Calculated properties

Task: estimate the GGA-PBEsol result for CuBeF4 in P2_1/c, monoclinic.
Answer: modulus of rigidity (Hill average) 43.39 GPa, VRH Young's modulus 110.2 GPa, maximum zone-centre vibrational frequency of the computational cell 675.6 cm⁻¹, maximum local spin moment 0.731 μ_B, Poisson's ratio (Hill) 0.270 and vL (polycrystal) 5.612 km s⁻¹

Task: estimate the r²SCAN result for Si4Ge2SnC in Cm, monoclinic.
Answer: average nearest-neighbor distance around Sn (CN = 4) 2.526 Å and average nearest-neighbor distance around C (CN = 4) 2.079 Å

Q: What does HSE06 give for PtNiCu2 in Pmm2?
A: The net magnetic moment μ is 0.3 μB/atom.

Q: What does GGA-PBEsol give for AgAl4Si in I41/amd?
A: The DOS within ~0.4 eV of EF is 0.319 states/eV per atom.

Task: estimate the MACE-MPA-0 (machine-learned potential) result for BiNb2Na3O9 in P-3m1, trigonal.
Answer: volume 14 Å3/atom

Q: What does GGA-PBEsol give for LuSi2TaO8 in I-4, tetragonal?
A: The elastic constant C13 is 149.1 GPa, the elastic constant C33 is 324.1 GPa, the elastic constant C44 is 88.50 GPa, the Poisson's ratio (Hill) is 0.303, the vL (polycrystal) is 7.048 km s⁻¹ and the transverse wave speed cT in a polycrystalline solid is 3.750 km s⁻¹.

Q: What does AM05 give for PtCuTiMg in F-43m, cubic?
A: The calculated band gap is 0.0 eV.

Q: What does r²SCAN give for Pd2Nb5Hf in Immm, orthorhombic (-2% biaxial strain parallel to (100))?
A: The DOS within ~0.2 eV of EF is 0.950 states/eV per atom, the strain energy per atom is 5.444 meV per atom and the mean in-plane stress σ∥ (positive = tensile) is -2.617 GPa.

Task: estimate the HISS result for Ir3Ti2La in P4/mmm, tetragonal (remark: doubtful).
Answer: DOS within ~0.2 eV of EF 0.107 states/eV per atom

Task: estimate the r2SCAN+SOC result for Bi2SrO6 in P-31m, trigonal (+1.5% biaxial strain parallel to (10-10)).
Answer: strain energy per atom 2.702 meV per atom and mean in-plane stress σ∥ (positive = tensile) 1.775 GPa

Task: estimate the GGA-PBEsol result for CuRbO in Cmcm, orthorhombic.
Answer: maximum zone-centre vibrational frequency of the computational cell 622.2 cm⁻¹

Q: What does r2SCAN+rVV10 give for Fe4SbAs in Imma?
A: The DOS within ~0.4 eV of EF is 0.495 states/eV per atom, the near-EF spin polarization is -27.89 % and the maximum local spin moment is 2.990 μ_B.

Experimentally, Ni3S2 (R32) has a band gap of 0 eV (a metal, no gap).
Task: estimate the HISS result for rhombohedral Ni3S2.
Answer: calculated band gap 0.0 eV

Task: estimate the r²SCAN result for Al2Mo3Nb2Ta in C2, monoclinic.
Answer: volume 16 Å3/atom

In the lab, SiC (4H, P63mc) at ambient pressure shows a C44 of 163 GPa (300 K), a Poisson's ratio of 0.21 (298 K), a longitudinal speed of sound of 13.5 km/s and a Debye temperature of 1300 K (300 K). In the lab, SiC (hexagonal (4H, 6H), P63mc) at ambient pressure shows a C33 of 565 GPa (single crystal, one value given for both 4H and 6H). In the lab, SiC (phase not stated) at ambient pressure shows a transverse speed of sound of 7.8 km/s (ceramic, armour-grade tile, density 3.154 g/cm3, ultrasonic).
Task: estimate the GGA-PBEsol result for 4H-SiC in P6_3mc, hexagonal (at p = 5 GPa).
Answer: elastic constant C33 575.7 GPa, elastic constant C44 159.3 GPa, Poisson's ratio (Hill) 0.189, vL (polycrystal) 12.26 km s⁻¹, transverse wave speed cT in a polycrystalline solid 7.590 km s⁻¹ and Debye temperature derived from elastic moduli 1152 K

In the lab, AlCuSe2 (I-42d) shows a volume of 21.54 Å³/atom (diffraction).
Q: What does GGA-PBEsol give for CuAu-ordered AlCuSe2 in P-4m2, tetragonal?
A: The volume is 21 Å3/atom.

Q: What does DD-r2SCANH give for Cd2BaF6 in Immm, orthorhombic?
A: The calculated smallest valence-to-conduction band gap at the same k-point is 8.658 eV.

Task: estimate the LDA result for Ga6PAs4Sb in Pmm2, orthorhombic (remark: doubtful: it includes the strain energy of another functional's geometry).
Answer: ΔEf -0.3 eV atom⁻¹

Q: What does BEEF-vdW give for MnPdLaGe2 in I-4m2, tetragonal (at p = 10 GPa)?
A: The DOS within ~0.2 eV of EF is 0.483 states/eV per atom, the near-EF spin polarization is -1.82 % and the maximum local spin moment is 3.370 μ_B.

Task: estimate the GGA-PBEsol result for InCaSiH in P3m1, trigonal (remark: doubtful).
Answer: average electronic part of the relative permittivity 16.61 and orientationally averaged refractive index in the long-wavelength limit 4.076

Q: What does PET-OMat-S (machine-learned potential) give for ZnCo4 in I4/m, tetragonal (at p = 4 GPa) (remark: without LO-TO splitting)?
A: The ω_max(Γ) is 264 cm⁻¹.

Q: What does r²SCAN give for Ta3NbRu2 in Amm2?
A: The DOS within ~0.4 eV of EF is 0.790 states/eV per atom, the maximum zone-centre vibrational frequency of the computational cell is 231.5 cm⁻¹ and the mixing energy relative to Ta2Ru and Nb2Ru in the I4/mmm structure is -1.218 meV per atom.

Q: What does HISS give for Al2In4AsSb5 in P3m1, trigonal (-1% biaxial strain parallel to (0001))?
A: The calculated band gap is 0.6 eV.

Task: estimate the GGA-PBEsol result for B2 AlCo in Pm-3m (remark: doubtful).
Answer: volume 11 Å3/atom